Within r²SCAN, Mn4Si7 in P-4c2 is found to have a volume of 11.7 Å³/atom. When Mn4Si7 (P-4c2) is measured, the volume is 12.16 Å³/atom (diffraction).
Within r²SCAN, CaNaO8ReW in I-4 is found to have a volume of 13.2 Å³/atom.
Within r²SCAN, SrMg3Zn2 in P6/mmm is found to have a net magnetic moment of 0.00 μB/atom.
Within r2SCAN+rVV10, AsRuSe in Pc is found to have an energy above competing phases of 29 meV/atom.
Within r²SCAN, GaO4Sb in P2_1/c is found to have a shear modulus of 108 GPa and a Young's modulus of 276 GPa.
CuGaGeP4Si in I-4 was studied in MPB, on r2SCAN with the gap of HSE06, where its least pitch of two waveguides at 1550 nm equals 1039 nm.
BaO6PbTi2 in P3m1 was studied in HSE, where its calculated least direct gap equals 3.70 eV and its calculated band gap with spin-orbit coupling equals 3.56 eV.
Be3MgTe4 in P2_1 was studied in r2SCAN+rVV10, where its density equals 4.67 g/cm³ and its cohesive energy equals 3.48 eV/atom.
Within HSE, LaScO3 in R3c is found to have a calculated band gap of 5.87 eV. Experiment gives LaScO3 (Pnma) a band gap of 6.0 eV (onset of optical conductivity).
Within r2SCAN+rVV10, Hg2MoO4 in P2/c is found to have a formation energy of -1.39 eV/atom.
IrSe5Tb6 in C2/m was studied in r²SCAN, where its formation energy equals -1.92 eV/atom.
Within isotropic Eliashberg theory in r2SCAN, B2LaRh3 in P6/mmm (spin-orbit: if heavy) is found to have a superconducting temperature by isotropic Eliashberg theory of 6.1 K. As measured, it has a superconducting temperature of 2.82 K (CaCu5 type).
Within Boltzmann equation in PET-MAD, on a structure that the potential relaxed and DFT didn't, Be7N6Si in P-4m2 (temperature: 300) is found to have a mean lattice thermal conductivity at 300 K by the Boltzmann equation in a learned potential of 28.42 W/(m K), a lattice thermal conductivity in its best direction at 300 K by the Boltzmann equation in a learned potential of 36.91 W/(m K), a lattice thermal conductivity in its worst direction at 300 K by the Boltzmann equation in a learned potential of 11.44 W/(m K), a ratio of the best direction's lattice thermal conductivity to the worst's at 300 K by the Boltzmann equation in a learned potential of 3.23, a mean lattice thermal conductivity with one isotope of each element at 300 K by the Boltzmann equation in a learned potential of 28.54 W/(m K) and a mean width of the phonons, as a share of their frequency, at 300 K by the Boltzmann equation in a learned potential of 1.10 %.
BaIr2O6 in P-31m was studied in HSE, where its highest vibration at Γ, without the longitudinal shift, in HSE06 equals 697 cm⁻¹.
Within r²SCAN, Ca5N6Si2 in C2/m is found to have a density of 3.08 g/cm³, an energy above competing phases of -30 meV/atom and a cohesive energy of 5.08 eV/atom.
GeHfIr2Li2SiTi in P-4m2 was studied in r²SCAN, where its shear modulus equals 88 GPa and its Young's modulus equals 226 GPa.